DFT results

natrite (Na2CO3) | DFT-PBE (remark: without LO-TO splitting) | highest-frequency Γ mode without LO–TO splitting 1405 1/cm [experiment: Na2CO3 (C2/m): highest zone-centre phonon 1425 cm⁻¹ (film, 80 K, infrared absorption)]